Calculated properties

cubic cadmium sulfide (F-43m, cubic), nickel incorporated on the cadmium sublattice, substitution level 1/16 by optB86b-vdW => cell spin magnetic moment 1.998 Bohr magnetons, largest single-site spin moment (m_max) 1.216 Bohr magnetons
Na3GaI4 (I4/mmm, tetragonal), (100) surface plane, film thickness 16.0 Å by WC => ionisation energy 4.80 eV
Ba2Au4ZnGe3 (P-4m2, tetragonal), neutral gold vacancy (site 1 of 3), 30-atom simulation cell by DFT-r2SCAN => average DOS within approximately ±0.4 eV of the Fermi level 0.420 states/eV per atom
MgSc2In (Pmmm, orthorhombic), neutral magnesium self-interstitial, 32-atom simulation cell, with respect to the elemental phases by r²SCAN+SOC (remark: doubtful: it includes the strain energy of another functional's geometry) => E_f 2.87 eV
CrPd6In (P4/mmm, tetragonal), neutral palladium-on-indium antisite defect, 32-atom simulation cell, with respect to the elemental phases by DFT-PBEsol => E_f 1.68 eV
CaFeO2Cl (C2/m, monoclinic) by DFT-r2SCAN => cell volume per atom 16.4 Å3/atom; vs measured: volume 16.21 Å³/atom (diffraction)
Pt7Ag5 (P2/m, monoclinic), neutral platinum vacancy (next to 7 Ag and 5 Pt), 24-atom simulation cell by DFT-HSE06 => average DOS within approximately ±0.4 eV of the Fermi level 0.538 states/eV per atom
magnesium germanium nitride (P21/c, monoclinic), (001) surface plane, film thickness 8.3 Å by DFT-HSE06 => average nearest-neighbor distance ⟨dNN⟩ 1.841 Å, height difference between the highest and lowest nuclei in the film 6.606 Å, shortest interatomic distance 1.747 Å
praseodymium oxytelluride (I4/mmm, tetragonal), (100) surface plane, film thickness 7.9 Å by DFT-PBEsol => average nearest-neighbor distance ⟨dNN⟩ 2.415 Å, height difference between the highest and lowest nuclei in the film 5.949 Å, shortest interatomic distance 2.163 Å
Ba6Ru2N6O (R-3, rhombohedral) by DFT-r2SCAN => magnetic moment 0.14 μB per atom
lanthanum vanadate (P21/c, monoclinic), ruthenium incorporated on the vanadium sublattice, substitution level 1/4 by DFT-r2SCAN (remark: doubtful) => calculated largest energy gap near the Fermi level 1.258 eV; vs measured: LaVO4 (P21/c): optical gap 3.4 eV (roughly, from a Tauc plot that assumes an indirect gap, at room temperature, by diffuse reflectance, on a polycrystal)
LaOsGe3 (I4mm), (100) surface, 8.8 Å film by r²SCAN+D3(BJ) (remark: doubtful) => average DOS within approximately ±0.2 eV of the Fermi level 0.465 states/eV per atom
NbPd5Ag2 (Fmmm, orthorhombic) by DFT-HSE06 => cell volume per atom 15.7 Å3/atom
calcium metagermanate perovskite (Pnma, orthorhombic), tin incorporated on the calcium sublattice, substitution level 1/8 by DFT-HSE06 (remark: doubtful) => calculated largest energy gap near the Fermi level 1.862 eV
LaTiAlGe2 (I-4m2, tetragonal), tungsten incorporated on the titanium sublattice, substitution level 1/5 by DFT-r2SCAN => average DOS within approximately ±0.4 eV of the Fermi level 0.691 states/eV per atom
HfTi3Mo4N4 (I4mm, tetragonal) by DFT-HSE06 => ΔEf -1.12 eV atom⁻¹
V3Cr4 (R3m, rhombohedral), (11-20) surface plane, film thickness 10.1 Å by r²SCAN+rVV10 => work function 4.91 eV
TiWCr2N2 (P4mm, tetragonal) by DFT-PBEsol => lowest zone-centre optic mode frequency (negative when imaginary) 138.1 cm-1
Au3In4Bi3 (P3m1, trigonal), copper incorporated on the gold sublattice (next to 3 Au and 4 In), substitution level 1/9 by DFT-PBEsol => average DOS within approximately ±0.4 eV of the Fermi level 0.415 states/eV per atom
Zn8S2TeSe5 (Pm) by DFT-PBEsol => electron band mass 0.11 m_e
K2Te5 (C2/m, monoclinic), neutral tellurium vacancy (4-fold site), in the potassium-rich limit, using a cell of 28 atoms by DFT-r2SCAN (remark: doubtful) => E_f 0.31 eV
GaCl (C2/m), neutral Cl-on-Ga antisite, 32-atom cell by HSE06+D3(BJ) (remark: doubtful) => cell spin magnetic moment 0.500 Bohr magnetons, largest single-site spin moment (m_max) 0.066 Bohr magnetons
PdNi3 (R-3m), (10-10) surface, 4.4 Å film by DFT-HSE06 => average DOS within approximately ±0.2 eV of the Fermi level 0.251 states/eV per atom, spin polarization P close to the Fermi level -13.48 %, largest single-site spin moment (m_max) 1.272 Bohr magnetons
La2YSb2 (P4/mbm, tetragonal), neutral carbon at an interstitial site, 30-atom simulation cell, with respect to the elemental phases by DFT-r2SCAN => E_f -0.71 eV
Ta4Co5, slab model of the (100) surface, roughly 12 Å in thickness, a {110} face of the cubic parent, outermost cobalt substituted with rhodium by DFT-r2SCAN => average DOS within approximately ±0.2 eV of the Fermi level 0.715 states/eV per atom
MgPbF6 (R-3, rhombohedral), (11-20) surface plane, film thickness 10.6 Å by DFT-PBEsol => specific surface energy 0.63 J m⁻²
Y4Bi3 (I-43d, cubic), tin incorporated on the bismuth sublattice, substitution level 1/12 by DFT-HSE06 => substitution energy E_sub 0.04 eV
Mg3Y3Zn2Al (P31m, trigonal), neutral zinc vacancy, 27-atom simulation cell, with respect to the elemental phases by PET-OMAD-S (machine-learned potential) (remark: doubtful: it relaxed to a cell whose proportions differ from the given one's by over 8%) => E_f 1.39 eV
Sr2MgSb2 (Cmc21, orthorhombic), (100) surface plane, film thickness 4.7 Å by DFT-PBEsol => electron affinity χ 3.13 eV
KZnSb (P-6m2, hexagonal), (11-20) surface plane, film thickness 9.0 Å by DFT-HSE06 => specific surface energy 0.43 J m⁻²
Ti4Au4AlTl3 (P-43m) by DFT-r2SCAN => ΔEf -0.22 eV atom⁻¹
MgV2O4 (I41/amd, tetragonal), calcium incorporated on the magnesium sublattice, substitution level 1/4 by BEEF-vdW (remark: not the ground state; doubtful: it includes the strain energy of another functional's geometry) => substitution energy E_sub -0.20 eV